DFT results

AlN4P3 (space group Pmm2)
functional: r2SCAN
mean density of states in a window of roughly ±0.2 eV centred on E_F: 0.260 states/eV per atom

Mo7Ti (space group P2/m)
functional: PBE+D2
mean density of states in a window of roughly ±0.2 eV centred on E_F: 0.552 states/eV per atom

Al6NbW (space group P4/mmm), under 12 GPa pressure
functional: r2SCAN+SOC
mean density of states in a window of roughly ±0.2 eV centred on E_F: 0.362 states/eV per atom

rutile O2Ru, (001) plane strained biaxially by -1.2%
functional: r2SCAN
mean density of states in a window of roughly ±0.2 eV centred on E_F: 0.456 states/eV per atom
strain-induced change in total energy: 4.497 meV per atom
avg. in-plane stress (+ = tension): -5.644 GPa

FePt (space group Imm2), +5.4% [100]/[010] shear strain
functional: PBEsol
mean density of states in a window of roughly ±0.2 eV centred on E_F: 0.834 states/eV per atom
spin polarization near the Fermi level: -37.37 %
maximum local spin moment: 2.974 μB
strain-induced change in total energy: 18.29 meV per atom
τ: 7.920 GPa
observed: unstrained FePt (P4/mmm): ordered moment 2.8 μB (for Fe)

Cu4ScY3 (space group Im-3m), (001) plane strained biaxially by +3%
functional: PBE
remark: doubtful: the k-mesh, or the interpolation on it, may be too coarse
mean density of states in a window of roughly ±0.2 eV centred on E_F: 0.685 states/eV per atom

NaCl-type GdN
functional: PBEsol+U
mean density of states in a window of roughly ±0.2 eV centred on E_F: 0.045 states/eV per atom
spin polarization near the Fermi level: 89.81 %
maximum local spin moment: 7.029 μB
observed: GdN (Fm-3m): ordered moment 7 μB (film, 79.4 nm, for Gd, SQUID saturation magnetisation)

TiPdGe2 (space group Pmn21), +3.38% shear strain between [001] and [100]
functional: PBEsol
mean density of states in a window of roughly ±0.2 eV centred on E_F: 0.353 states/eV per atom
strain-induced change in total energy: 1.068 meV per atom
τ: 0.632 GPa

As2CaSi2Zr (space group Imm2)
functional: PBE
mean density of states in a window of roughly ±0.2 eV centred on E_F: 0.495 states/eV per atom

C4GePb2Si3 (space group P3m1), (0001) plane strained biaxially by +1.5%
functional: revPBE
mean density of states in a window of roughly ±0.2 eV centred on E_F: 0.159 states/eV per atom

CoFe3Ni2 (space group P3m1)
functional: PBEsol
mean density of states in a window of roughly ±0.2 eV centred on E_F: 1.340 states/eV per atom
spin polarization near the Fermi level: 3.51 %
maximum local spin moment: 2.186 μB

AlRu4TaTi2 (space group P4/mmm)
functional: PBE
mean density of states in a window of roughly ±0.2 eV centred on E_F: 0.187 states/eV per atom

Al4Sr (space group I4/mmm), (110) plane strained biaxially by -1.5%
functional: revPBE
mean density of states in a window of roughly ±0.2 eV centred on E_F: 0.250 states/eV per atom

AgAl (space group R-3m)
functional: PBEsol
mean density of states in a window of roughly ±0.2 eV centred on E_F: 0.347 states/eV per atom
⟨v_F⟩: 9.203 10⁵ m/s

Ni (space group Fm-3m)
functional: PBEsol
mean density of states in a window of roughly ±0.2 eV centred on E_F: 1.628 states/eV per atom
⟨v_F⟩: 2.896 10⁵ m/s
spin polarization near the Fermi level: -78.80 %
shear modulus (VRH average): 109.6 GPa
polycrystalline Young's modulus (Hill): 284.0 GPa
single-crystal elastic constant C11: 320.9 GPa
observed: shear modulus 76 GPa (fcc), Young's modulus 200 GPa (fcc), C11 251 GPa (cubic, single crystal, 298 K, adiabatic)

N2PdTi (space group P63/mmc)
functional: PBEsol
remark: doubtful
mean density of states in a window of roughly ±0.2 eV centred on E_F: 0.439 states/eV per atom

CoLa2O6Ti (space group Fm-3m)
functional: r2SCAN
mean density of states in a window of roughly ±0.2 eV centred on E_F: 0.429 states/eV per atom
spin polarization near the Fermi level: -98.80 %
maximum local spin moment: 2.646 μB
observed: CoLa2O6Ti (P21/c): ordered moment 2.88 μB (for Co, 1.5 K, neutron powder diffraction)

Co (space group Fm-3m)
functional: PBE
mean density of states in a window of roughly ±0.2 eV centred on E_F: 1.126 states/eV per atom
⟨v_F⟩: 3.845 10⁵ m/s
spin polarization near the Fermi level: -73.45 %
maximum local spin moment: 1.698 μB
observed: Co (cubic close-packed (fcc), nanocrystalline, Fm-3m): ordered moment 1.8 μB (film, 21.6 nm, for Co, 300 K, SQUID magnetometry)

CrSe2, sheet
functional: PBEsol
remark: not the ground state
mean density of states in a window of roughly ±0.2 eV centred on E_F: 0.840 states/eV per atom
spin polarization near the Fermi level: 88.11 %
maximum local spin moment: 2.276 μB

Ca2MnO6V (space group P4/mmm)
functional: PBE
mean density of states in a window of roughly ±0.2 eV centred on E_F: 0.212 states/eV per atom
spin polarization near the Fermi level: -29.13 %
maximum local spin moment: 2.716 μB

ordered Sn0.2Ge0.1Si0.7 (space group R3m)
functional: WC
mean density of states in a window of roughly ±0.2 eV centred on E_F: 0.086 states/eV per atom

HfTi2VSi4 (space group Pmmm)
functional: r2SCAN
mean density of states in a window of roughly ±0.2 eV centred on E_F: 0.542 states/eV per atom

TaNbCo6 (space group P4/mmm), +4.5% uniaxial strain along [001]
functional: PBE
mean density of states in a window of roughly ±0.2 eV centred on E_F: 1.036 states/eV per atom

PdSnSb2 (space group R3m), +0.75% shear strain between [11-20] and [1-100]
functional: PBE
mean density of states in a window of roughly ±0.2 eV centred on E_F: 0.402 states/eV per atom
⟨v_F⟩: 7.080 10⁵ m/s
strain-induced change in total energy: 0.053 meV per atom
τ: 0.074 GPa